DFT results

Ba₃Y₄O₉ (R3, #146), -1% biaxial strain parallel to (101̄0); PBEsol; lattice constant c: 25.03 Å; density ρ: 5.743 g/cc; mean nearest-neighbor separation: 2.282 Å; min. O–1NN distance: 2.182 Å; d_max from O to its first coordination shell: 2.416 Å; out-of-plane strain ε⊥ for the (101̄0) orientation: 0.806 %; vs measured: unstrained Ba3Y4O9 (R3): a = 6.11, c = 25.187 Å (293 K, X-ray and neutron powder diffraction)
stannite copper cadmium tin selenide (I4̄2m, #121), -2% uniaxial strain parallel to [100]; r2SCAN; lattice constant c: 11.56 Å; density ρ: 5.713 g/cc; mean nearest-neighbor separation: 2.469 Å; min. Cu–1NN distance: 2.418 Å; d_max from Cu to its first coordination shell: 2.419 Å; mean strain normal to the load axis: 0.818 %; vs measured: unstrained Cu2CdSnSe4 (I-42m): a = 5.825, c = 11.389 Å (295 K, powder XRD); unstrained Cu2CdSnSe4 (stannite, I-42m): density = 5.77 g/cm³ (298 K)
Ba2Au3In4Ga (P-4m2), -0.5% biaxial strain in the (100) plane; r2SCAN; lattice constant c: 11.09 Å; density ρ: 8.828 g/cc; mean nearest-neighbor separation: 2.939 Å; min. In–1NN distance: 2.736 Å; d_max from In to its first coordination shell: 2.822 Å; out-of-plane strain ε⊥ for the (100) orientation: 0.480 %
SrAg2S2 (I41/amd), -0.75% uniaxial strain along [100]; HSE06; lattice constant c: 12.83 Å; density ρ: 5.047 g/cc; mean nearest-neighbor separation: 2.505 Å; min. S–1NN distance: 2.384 Å; d_max from S to its first coordination shell: 2.387 Å; mean strain normal to the load axis: 0.140 %
CrPd₆In (P4/mmm, #123), +0.5% uniaxial strain parallel to [100]; PBEsol; lattice constant c: 7.816 Å; density ρ: 11.22 g/cc; mean nearest-neighbor separation: 2.711 Å; min. Cr–1NN distance: 2.693 Å; d_max from Cr to its first coordination shell: 2.761 Å; mean strain normal to the load axis: -0.206 %
Ni₆CuAgGa₄ (I4/mmm, #139), +1% biaxial strain parallel to (100); r2SCAN; lattice constant c: 18.12 Å; density ρ: 9.102 g/cc; mean nearest-neighbor separation: 2.457 Å; min. Ag–1NN distance: 2.601 Å; d_max from Ag to its first coordination shell: 3.041 Å; out-of-plane strain ε⊥ for the (100) orientation: -0.866 %
TlLaIn₂Cl₆ (R3, #146); PBEsol (remark: doubtful); lattice constant c: 19.40 Å
Mn₃Pd₄In (I4/mmm, #139), P = 8 GPa; PBEsol (remark: not the ground state; doubtful); lattice constant c: 14.13 Å
In₂Ga₃Al₃As₈ (P3m1, #156), -1.6% biaxial strain parallel to (101̄0); HSE06; lattice constant c: 26.46 Å; density ρ: 4.908 g/cc; mean nearest-neighbor separation: 2.456 Å; min. Al–1NN distance: 2.444 Å; d_max from Al to its first coordination shell: 2.480 Å
SnH₂F₂ (C2/c, #15), P = 1 GPa; r²SCAN+D3(BJ); lattice constant c: 6.848 Å
FePt₄Ni₄ (I4/mmm, #139), -2.4% uniaxial strain parallel to [100]; PBEsol; lattice constant c: 3.774 Å; density ρ: 15.75 g/cc; mean nearest-neighbor separation: 2.467 Å; min. Ni–1NN distance: 2.459 Å; d_max from Ni to its first coordination shell: 2.715 Å; mean strain normal to the load axis: 0.730 %
NiPbH₆ (R3̄m, #166), +1.2% biaxial strain parallel to (101̄0); HSE06; lattice constant c: 11.97 Å; density ρ: 6.091 g/cc; mean nearest-neighbor separation: 1.626 Å; min. Ni–1NN distance: 1.489 Å; d_max from Ni to its first coordination shell: 1.490 Å; out-of-plane strain ε⊥ for the (101̄0) orientation: -0.836 %
Co₅In₂Ni (R3m, #160), +1% biaxial strain parallel to (101̄0); PBEsol; lattice constant c: 48.97 Å; density ρ: 9.156 g/cc; mean nearest-neighbor separation: 2.492 Å; min. Co–1NN distance: 2.402 Å; d_max from Co to its first coordination shell: 2.764 Å; out-of-plane strain ε⊥ for the (101̄0) orientation: -1.139 %
Sc₂AsSb (R3̄m, #166), +0.75% biaxial strain parallel to (101̄0); r2SCAN; lattice constant c: 20.05 Å; density ρ: 5.138 g/cc; mean nearest-neighbor separation: 2.804 Å; min. Sb–1NN distance: 2.928 Å; d_max from Sb to its first coordination shell: 2.937 Å; out-of-plane strain ε⊥ for the (101̄0) orientation: -0.560 %
Mg₂CdZn₂Se₅ (I4̄m2, #119), +1.2% uniaxial strain parallel to [100]; HSE06; lattice constant c: 29.32 Å; density ρ: 4.455 g/cc; mean nearest-neighbor separation: 2.536 Å; min. Mg–1NN distance: 2.560 Å; d_max from Mg to its first coordination shell: 2.571 Å; mean strain normal to the load axis: -0.381 %
FeCo5Ga4 (P4/mmm), +1.6% biaxial strain in the (100) plane; PBEsol; lattice constant c: 14.37 Å; density ρ: 9.069 g/cc; mean nearest-neighbor separation: 2.457 Å; min. Fe–1NN distance: 2.425 Å; d_max from Fe to its first coordination shell: 2.425 Å; out-of-plane strain ε⊥ for the (100) orientation: -1.916 %
CuGeOS (P4/nmm, #129); r²SCAN+rVV10 (remark: doubtful: two programs disagree under rev-vdW-DF2); lattice constant c: 12.15 Å
Mg₂Sc₂Li (I4/mmm, #139), +2% biaxial strain parallel to (100); r2SCAN; lattice constant c: 18.98 Å; density ρ: 2.123 g/cc; mean nearest-neighbor separation: 3.031 Å; min. Sc–1NN distance: 2.992 Å; d_max from Sc to its first coordination shell: 3.529 Å; out-of-plane strain ε⊥ for the (100) orientation: -1.796 %
Ir₃CuAl₃ (R3m, #160), -2.4% biaxial strain parallel to (101̄0); r2SCAN; lattice constant c: 43.24 Å; density ρ: 12.53 g/cc; mean nearest-neighbor separation: 2.542 Å; min. Al–1NN distance: 2.492 Å; d_max from Al to its first coordination shell: 2.797 Å; out-of-plane strain ε⊥ for the (101̄0) orientation: 1.691 %
CsGeO₆I (P312, #149); r2SCAN; lattice constant c: 6.870 Å; density ρ: 4.704 g/cc
copper aluminum disulfide (Fdd2, #43); r2SCAN; lattice constant c: 10.47 Å; density ρ: 3.503 g/cc; mean nearest-neighbor separation: 2.271 Å; vs measured: CuAlS2 (I-42d): density = 3.45 g/cm³
AuCu I, -3% biaxial strain parallel to (100); r2SCAN; lattice constant c: 3.451 Å; density ρ: 14.95 g/cc; mean nearest-neighbor separation: 2.681 Å; min. Au–1NN distance: 2.681 Å; d_max from Au to its first coordination shell: 3.026 Å; out-of-plane strain ε⊥ for the (100) orientation: 5.860 %; vs measured: unstrained AuCu (tetra-auricupride, P4/mmm): density = 15.03 g/cm³; unstrained AuCu (P4/mmm): a = 2.8, c = 3.67 Å (diffraction)
Y₂CuZn₄Ga₃ (P4̄m2, #115), +2% biaxial strain parallel to (100); r2SCAN; lattice constant c: 10.71 Å; density ρ: 6.570 g/cc; mean nearest-neighbor separation: 2.602 Å; min. Y–1NN distance: 3.133 Å; d_max from Y to its first coordination shell: 3.438 Å; out-of-plane strain ε⊥ for the (100) orientation: -1.515 %
Hf2Zr2O (P4/mmm); r2SCAN (remark: doubtful: two programs disagree under PBEsol); lattice constant c: 4.423 Å